Calculated properties

1. 4H-carborundum, biaxial ε∥ = +1%, (0001) plane: PBEsol (remark: without LO-TO splitting) highest Γ-point phonon frequency 896 cm^-1; vs experiment: unstrained SiC (3-layer polytype, F-43m): highest zone-centre phonon 795 cm⁻¹ (Raman)
2. Si₆CGe₅ [P3m1, no. 156], at 2 gigapascals: PBE atomic volume 19.7 Å³/atom
3. AgCuAl [P3m1]: MS2 mean density of states in a window of roughly ±0.2 eV centred on EF 0.304 states/eV per atom, mean magnitude of the group velocity on the Fermi surface 9.294 10⁵ m/s
4. ordered In₀.₅Al₁.₅O₃ [R32, no. 155], R3-ordered, unlike-pair fraction 38%: PBEsol formation enthalpy -2.69 eV per atom
5. GaAl₂Sb₃ (gallium aluminum antimonide) [P3m1, no. 156]: PBEsol C33 103.6 GPa, C44 26.11 GPa
6. CdSnF6 [R-3]: r²SCAN (remark: doubtful) direction-averaged hole mass mh (harmonic mean) 2.550 mₑ
7. ordered Sc₀.₈Al₀.₂N [I4/mmm, no. 139], at 7.5 gigapascals: CHGNet 0.3.0 (machine-learned potential) atomic volume 10.6 Å³/atom
8. ScInN2 [R-3m], +1% biaxial strain in the (0001) plane: PBE static dielectric constant ε0 54.4
9. ordered In₀.₈Ga₀.₂P [Imm2, no. 44]: r²SCAN longest P–neighbour distance in the first coordination sphere 2.561 Å
10. Li₂AuP (lithium gold phosphide) [P6₃/mmc, no. 194], biaxial ε∥ = +2.4%, (0001) plane: r²SCAN min. optical phonon freq. at Γ (imag. as negative) 36.41 cm^-1
11. B2 TiAl [Pm-3m]: MEAM (force field) relative total energy (P3m1 phase taken as zero) -138.0 meV/atom
12. diphosphorus triselenide (P₂Se₃), 2D form, uniaxial ΔL/L0 = -1% along the in-plane direction orthogonal to a shortest lattice vector: PBE electron affinity 3.60 eV